DFT results

## MoCrB in Fmmm, no. 69, wavelength: 250, thickness: 10
PBEsol, from the optical spectrum results
ħω_p (Drude): 4.81 eV

## LiBa2Bi3 in I4mm
r²SCAN+rVV10, from the optical spectrum results
ħω_p (Drude): 4.69 eV

## LiMg2In2 in Cmcm, no. 63
r²SCAN, from the optical spectrum results
ħω_p (Drude): 5.67 eV

## CaCu5 in P6/mmm, no. 191
r²SCAN, from the optical spectrum results
ħω_p (Drude): 6.53 eV

## SrHf3S6 in C2/m, no. 12
r²SCAN, from the optical spectrum results
ħω_p (Drude): 3.57 eV

## BaMg5 in P6/mmm, no. 191
r²SCAN, from the optical spectrum results
ħω_p (Drude): 4.38 eV

## ScSn4 in Cmcm, no. 63, wavelength: 633, thickness: 10
PBEsol, from the optical spectrum results
ħω_p (Drude): 5.68 eV

## NiAs-type CoSb
r²SCAN, from the optical spectrum results
ħω_p (Drude): 5.57 eV

## ScGaAl2 in P4/mmm, no. 123
r²SCAN, from the optical spectrum results
ħω_p (Drude): 6.03 eV

## PbBi2Nb2S4 in R-3m
r²SCAN+rVV10, from the optical spectrum results
ħω_p (Drude): 5.14 eV

## Ba2Pd4Sb2Te in P-3m1, no. 164
r²SCAN, from the optical spectrum results
ħω_p (Drude): 3.25 eV

## Li2Sr2Hg in I4/mmm
r²SCAN, from the optical spectrum results
ħω_p (Drude): 4.27 eV

## CaIn3 in Pm-3m, wavelength: 532, thickness: 10
r²SCAN, from the optical spectrum results
ħω_p (Drude): 7.37 eV

## Cs2Ag3BH4 in P3, no. 143
r²SCAN+rVV10, from the optical spectrum results
ħω_p (Drude): 4.17 eV

## Ag13OsO6 in Fm-3c, no. 226
r²SCAN, from the optical spectrum results
ħω_p (Drude): 2.57 eV

## NaLiAuIn in F-43m, no. 216
r²SCAN, from the optical spectrum results
ħω_p (Drude): 6.74 eV

## YTe2 in P4/nmm, no. 129
r²SCAN, from the optical spectrum results
ħω_p (Drude): 4.95 eV

## MoSi in Pm-3m
r²SCAN, from the optical spectrum results
ħω_p (Drude): 7.97 eV

## KMgHg2P in P4/nmm
r²SCAN+rVV10, from the optical spectrum results
ħω_p (Drude): 3.37 eV

## Sb2Br9 in P-3m1, no. 164
r²SCAN+rVV10, from the optical spectrum results
ħω_p (Drude): 1.58 eV

## BiThSe in P4/nmm, no. 129
r²SCAN+rVV10, from the optical spectrum results
ħω_p (Drude): 4.77 eV

## SrPd in Pm-3m, no. 221
r²SCAN, from the optical spectrum results
ħω_p (Drude): 3.27 eV

## LiCaPd in Pnma, no. 62, wavelength: 633, thickness: 10
PBEsol, from the optical spectrum results
ħω_p (Drude): 3.55 eV

## Ca2MgIn3 in P4/mmm, no. 123
r²SCAN, from the optical spectrum results
ħω_p (Drude): 6.14 eV

## Mg4Al3Ge4 in C2/m, wavelength: 300, thickness: 10
PBEsol, from the optical spectrum results
ħω_p (Drude): 4.88 eV

## TiNbCCl2 in P3m1, wavelength: 633, thickness: 10
r²SCAN, from the optical spectrum results
ħω_p (Drude): 3.83 eV

## BaZn2Sn2 in P4/nmm, no. 129
r²SCAN, from the optical spectrum results
ħω_p (Drude): 4.65 eV

## SrCaPt in Pnma, no. 62, wavelength: 633, thickness: 10
PBEsol, from the optical spectrum results
ħω_p (Drude): 2.42 eV

## Li3Pt2Bi2 in R3m, no. 160
r²SCAN+rVV10, from the optical spectrum results
ħω_p (Drude): 5.88 eV

## orthorhombic PtSi in Pnma, no. 62
r²SCAN, from the optical spectrum results
ħω_p (Drude): 4.86 eV
lab value: PtSi (Pnma): plasma energy = 3.69 eV (film, IR ellipsometry)

## CsHg2 in Imma, wavelength: 555, thickness: 10
PBEsol, from the optical spectrum results
ħω_p (Drude): 2.92 eV

## NaPtSb in F-43m, no. 216
r²SCAN, from the optical spectrum results
ħω_p (Drude): 6.30 eV